Ca2AuMg (P4/mmm) by PET-OMAD-S (machine-learned potential) -> VRH shear modulus G 19.08 GPa, Young's modulus (Voigt–Reuss–Hill average) 48.99 GPa, stiffness matrix element C11 64.33 GPa, stiffness matrix element C12 15.17 GPa, stiffness matrix element C13 31.47 GPa, stiffness matrix element C33 55.74 GPa
InGa3As2SbP (Pm) by HSE06 -> calculated band gap 0.25 eV
LaScNi2Sn2 (P-3m1), +2.25% shear strain between [11-20] and [0001] by HSE06 -> lowest zone-centre optic mode frequency (negative when imaginary) 87.57 cm-1
KMgBiCl6 (P312) by r2SCAN+D3(BJ)-ATM -> electron band mass 1.33 m₀
Ca2In2S5 (P-3m1) by Hartree-Fock -> calculated band gap 8.12 eV
BaIr2B2 (Fddd) by MACE-MPA-0 (machine-learned potential) -> lowest zone-centre optic mode frequency (negative when imaginary) 70.92 cm-1
antiperovskite Co3PdN by LDA -> net magnetization 1.02 μB per atom
PdIn (Pnma) by HSE06 -> lowest zone-centre optic mode frequency (negative when imaginary) 59.31 cm-1
Nb2WMo2 (I4/mmm) by PBEsol -> intrinsic resistivity at 300 K 5.0 μΩ-cm
MgAgGaTe3 (Cm) by HSE03 -> calculated lowest direct bandgap 0.880 eV, VRH shear modulus G 15.07 GPa, Young's modulus (Voigt–Reuss–Hill average) 40.20 GPa, Hill-averaged Poisson ratio 0.333, polycrystalline longitudinal sound velocity 3.456 km/s, S-wave velocity of the polycrystalline material 1.728 km/s
PdPtF6 (R-3), +0.5% uniaxial strain along [0001] by r2SCAN+SOC -> density of states within about 0.2 eV of the Fermi energy 1.094 states/eV per atom
Fe2NiGa (F-43m), on the lattice of Fe2NiSi by PBEsol+SOC -> net magnetization 1.18 μB per atom [measured: unstrained Fe2NiGa (inverse Heusler, Hg2CuTi type, F-43m): saturation moment per atom 1.222 μB (SQUID magnetometry)]
Ga3AlAs2Sb2 (Cmm2) by r2SCAN -> calculated band gap 0.46 eV
Pb5C4Ge (I-4) by r2SCAN+rVV10 -> density of states within about 0.2 eV of the Fermi energy 0.028 states/eV per atom
YZn2Al3 (P6/mmm) by PET-OMAD-S (machine-learned potential) -> VRH shear modulus G 37.87 GPa, Young's modulus (Voigt–Reuss–Hill average) 98.03 GPa, stiffness matrix element C11 128.3 GPa, stiffness matrix element C12 58.98 GPa, stiffness matrix element C13 44.72 GPa, stiffness matrix element C33 163.4 GPa
baddeleyite-type TiO2 (P21/c), +3% biaxial strain in the (001) plane, other dimensions held by r2SCAN -> calculated lowest direct bandgap 2.786 eV [measured: unstrained TiO2 (anatase, I41/amd): smallest direct gap 3.98 eV (experiment quoted from earlier work)]
V2TiSiC4 (P3m1), +0.75% uniaxial strain along [0001] by MS-PBEl -> density of states within about 0.2 eV of the Fermi energy 0.456 states/eV per atom, strain energy per atom 0.520 meV atom⁻¹, σ_uniaxial (tensile > 0) 1.850 GPa
InTaO4 (Cmmm), +3% biaxial strain in the (001) plane by PET-OMAD-S+D3(BJ) (machine-learned potential) -> atomic volume 12.7 Å^3/atom [measured: unstrained InTaO4 (P2/c): volume 11.98 Å³/atom (diffraction)]
Hf2NbSe6 (R-3) by HSE12s -> density of states within about 0.4 eV of the Fermi energy 0.383 states/eV per atom
WC-type MoP, +1.6% uniaxial strain along [1-100] by PBEsol (remark: without LO-TO splitting) -> highest optical phonon frequency at Γ 409 cm-1 [measured: unstrained MoP (P-6m2): highest zone-centre phonon 409 cm⁻¹ (single crystal, Raman at room temperature)]
Al2WO6 (P-31m), at 7.5 GPa by B3PW91 -> calculated lowest direct bandgap 4.668 eV
tetragonal rutile VO2 by HSEsol (remark: doubtful: the result may have an error that comes from the set-up or the analysis) -> lowest zone-centre optic mode frequency (negative when imaginary) -420.0 cm-1
NaLiCdO2 (P3m1), +3% biaxial strain in the (11-20) plane by r2SCAN+D4 -> lowest zone-centre optic mode frequency (negative when imaginary) 115.2 cm-1, average high-frequency dielectric constant 3.900, orientationally averaged refractive index in the long-wavelength limit 1.975
Cd4STe3 (Pmm2) by PET-MAD-S 1.6 (machine-learned potential) -> K0 42 GPa